Formula & Symmetry & Case & Method & Remark & Result & experiment \\
\hline
MnFeCo & Fmm2, orthorhombic & - & DFT (PBE) & - & magnetization M 1.79 μB/atom & - \\
SnHf3O8 & Immm & (001) surface, 10.2 Å film & DFT (PBEsol) & - & E$_{vac}$ − E$_{CBM}$ 5.16 eV & - \\
TaSn3Se8 & P2/m & neutral Ta-on-Sn antisite (site 1 of 2), 24-atom cell, from the pure elements & PBE+D3(BJ) & - & formation enthalpy -1.04 eV & - \\
tetragonal SrHfO$_{3}$ & I4/mcm, tetragonal & - & HSE06@PBE & - & calculated minimum direct energy gap 5.893 eV & SrHfO3 (Pnma): band gap 6.1 eV (film, spectroscopic ellipsometry) \\
Sb2SeTe2 & R3m & - & HSEsol & - & calculated minimum direct energy gap 0.287 eV & Sb2SeTe2 (alloy, R-3m): band gap 0.42 eV (98 K, FTIR) \\
3C-SiC & F-43m & (110) surface, 10.8 Å film, hydrogen-capped & DFT (PBEsol) & - & E$_{surf}$ with the bulk solid and H$_{2}$ molecules as reference states -0.031 J m⁻² & - \\
InBi & F$\bar{4}$3m, cubic & - & DFT (PBE) & doubtful & density of states N(E) averaged over approximately E$_{F}$ ± 0.2 eV 0.118 states/eV per atom & - \\
thortveitite-type In$_{2}$Ge$_{2}$O$_{7}$ & C2/m, monoclinic & (110)-oriented surface, 10.5 Å film & MACE-MPA-0 (machine-learned potential) & - & E$_{surf}$ 0.73 J m⁻² & - \\
Nb & Im-3m & neutral H interstitial, 32-atom cell, from the pure elements & DFT (PBEsol) & doubtful: it includes the strain energy of another functional's geometry & formation enthalpy -0.57 eV & - \\
NiPdSi$_{2}$ & Pmn2$_{1}$, orthorhombic & (100)-oriented surface, 10.2 Å film & AM05 & - & density of states N(E) averaged over approximately E$_{F}$ ± 0.2 eV 0.364 states/eV per atom & - \\
NbCl$_{4}$ & C2/m, monoclinic & Te dopant on a Cl site (Te$_\text{Cl}$) (site 1 of 3), 1 in 24 & vdW-DF-cx & - & calculated width of the largest electronic gap close to E$_{F}$ 0.574 eV; calculated highest occupied to lowest unoccupied eigenvalue gap 0.210 eV & - \\
Ti$_{2}$CrSi$_{6}$ & C222, orthorhombic & (001)-oriented surface, 6.4 Å film & DFT (PBE) & doubtful & density of states N(E) averaged over approximately E$_{F}$ ± 0.2 eV 0.922 states/eV per atom & - \\
ZrN & P6$_{3}$/mmc, hexagonal & (10$\bar{1}$0)-oriented surface, 8.2 Å film & DFT-LDA & - & density of states N(E) averaged over approximately E$_{F}$ ± 0.2 eV 0.386 states/eV per atom & - \\
Ge$_{7}$Si$_{5}$ & R3, rhombohedral & As dopant on a Si site (As$_\text{Si}$) (site 1 of 5), 1 in 10 & AM05 & - & calculated highest occupied to lowest unoccupied eigenvalue gap 0.000 eV & - \\
Cu$_{2}$SO & - & two-dimensional (2D) nanosheet & DFT (PBE) & - & work function 5.06 eV & - \\
WReS$_{4}$ & Cm, monoclinic & two-dimensional (2D) nanosheet, 1 layer & DFT (PBEsol) & - & work function 4.31 eV & - \\
Mg2Sn2As3 & R3m & (11-20) surface, 10.1 Å film & DFT (PBEsol) & - & density of states N(E) averaged over approximately E$_{F}$ ± 0.2 eV 0.155 states/eV per atom & - \\
GeSi2 & P-3m1 & As substituting for Si (next to 1 Ge and 3 Si), under -1.2% of biaxial strain in the (0001) plane ({111} on the underlying cubic axes), 1 in 36 & SevenNet-0 (machine-learned potential) & - & energy of substitution -0.05 eV & - \\
InGa$_{3}$P$_{2}$Sb$_{2}$ & Cm, monoclinic & - & DFT (PBE) & doubtful: it includes the strain energy of another functional's geometry & formation energy from the elements -0.20 eV/atom & - \\
hcp Mg & P6$_{3}$/mmc, hexagonal & - & DFT (r2SCAN) & - & unit-cell parameter a 3.174 Å; c 5.142 Å & a = 3.21, c = 5.21 Å (cph) \\
CdHgSTe & P3m1 & - & DFT (PBE) & doubtful: it includes the strain energy of another functional's geometry & formation energy from the elements -0.30 eV/atom & - \\
LiAlS$_{2}$ & P3m1, trigonal & (11$\bar{2}$0)-oriented surface, 11.3 Å film & rev-vdW-DF2 & - & VBM depth below vacuum 6.20 eV & - \\
BiSbTe$_{3}$ & Cm, monoclinic & two-dimensional (2D) nanosheet, 1 layer & r2SCAN+D4 & - & VBM depth below vacuum 5.26 eV & - \\
CdGa$_{2}$ & P$\bar{3}$m1, trigonal & Zn dopant on a Ga site (Zn$_\text{Ga}$), 1 in 18 & DFT (PBEsol) & doubtful & density of states N(E) averaged over approximately E$_{F}$ ± 0.4 eV 0.345 states/eV per atom & - \\
zinc-blende InN & - & (110)-oriented surface, 8.9 Å film & DFT (PBE) & - & E$_{surf}$ 1.29 J m⁻² & - \\
HfZr3O4S2Te2 & P1 & - & DFT (PBE) & - & hole effective mass m$_{h}$* harmonically averaged over directions 0.619 m₀ & - \\
BiSbSe$_{3}$ & R3m, rhombohedral & two-dimensional (2D) nanosheet, 2 layers & r2SCAN+rVV10 & doubtful & E$_{vac}$ − E$_{CBM}$ 4.92 eV & - \\
Hg$_{6}$MgZnS$_{6}$Se$_{2}$ & Cm, monoclinic & - & PET-MAD-S 1.6 (machine-learned potential) & - & S-wave velocity of the polycrystalline material 1.492 km/s; Debye temperature Θ$_{D}$ from the average sound velocity 169.9 K & - \\
Zn2Cd2Se3Te & P3m1 & - & DFT (PBEsol) & - & unit-cell parameter a 4.213 Å; c 13.88 Å & - \\
HfTiGeSi$_{3}$ & C2, monoclinic & - & DFT (PBEsol) & - & density of states N(E) averaged over approximately E$_{F}$ ± 0.4 eV 0.338 states/eV per atom & - \\
Rb$_{2}$Cd$_{8}$As$_{5}$P & Pm, monoclinic & - & SevenNet-l3i5 (machine-learned potential) & - & S-wave velocity of the polycrystalline material 1.574 km/s; Debye temperature Θ$_{D}$ from the average sound velocity 172.0 K & - \\
ordered GeS$_{0.5}$Te$_{0.5}$ & Cm, monoclinic & (010)-oriented surface, 4.0 Å film & HSE06@PBE & - & VBM depth below vacuum 5.16 eV & - \\